compound & symmetry & functional & transverse speed of sound in a polycrystal [km/s] & elastic Debye temperature [K] & expt. \\
\hline
MoAl & Cmmm, no. 65 & DFT (PBEsol) & 3.546 & 478.0 & - \\
Zr$_3$GeO$_8$ & C2/m, no. 12 & vdW-DF2 & 4.156 & 587.2 & - \\
Si$_2$SnGeO$_8$ & Cmm2, no. 35 & DFT (PBEsol) & 5.111 & 804.3 & - \\
SnSiC$_2$ & P3m1, no. 156 & DFT (PBEsol) & 4.651 & 650.7 & - \\
NaCl-type cuprous chloride & - & PBEsol+D3(BJ) & 1.459 & 199.5 & CuCl (sphalerite, F-43m): Debye temperature = 240 K (300 K); CuCl (zincblende, F-43m): transverse speed of sound = 1.456 km/s (Hill average from single-crystal stiffnesses, ultrasonic pulse) \\
In$_3$Ga$_2$AlSb$_6$ & C222, no. 21 & r2SCAN meta-GGA & 2.252 & 234.8 & - \\
Al$_4$PSb$_3$ & Pmm2, no. 25 & DFT (PBEsol) & 2.858 & 316.4 & - \\
AlN & Fm-3m & DFT (PBEsol) & 7.447 & 1206 & AlN (P63mc): transverse speed of sound = 6.4 km/s (from the single-crystal elastic constants), Debye temperature = 950 K \\
InAlSb$_2$ & P3m1, no. 156 & DFT-LDA & 2.259 & 238.7 & - \\
rutile manganese difluoride & P4$_2$/mnm, no. 136 & PBEsol+U & 2.731 & 388.1 & transverse speed of sound = 2.764 km/s (rutile, 293 K, Hill average of single-crystal constants, pulse ultrasonic), Debye temperature = 392.4 K (rutile, 293 K, from elastic constants, Hill average of single-crystal constants, pulse ultrasonic) \\
Al$_2$AsSb & P3m1, no. 156 & DFT (PBEsol) & 2.828 & 316.9 & - \\
Li3Ag5O4 & C2/m & DFT (PBEsol) & 1.382 & 191.9 & - \\
SrAg4PbO4 & C2 & DFT (PBE) & 1.262 & 158.1 & - \\
Al5P2As3 & R3m & DFT (PBEsol) & 3.619 & 428.7 & - \\
Ga$_2$AlP$_3$ & I$\bar{4}$m2, no. 119 & DFT-LDA & 3.850 & 470.3 & - \\
hexagonal-diamond germanium & P6$_3$/mmc, no. 194 & PET-MAD-S 1.6 (machine-learned potential) & 2.694 & 312.5 & Ge (Fd-3m): transverse speed of sound = 3.1 km/s (293 K); Ge (cubic, Fd-3m): Debye temperature = 366 K (300 K) \\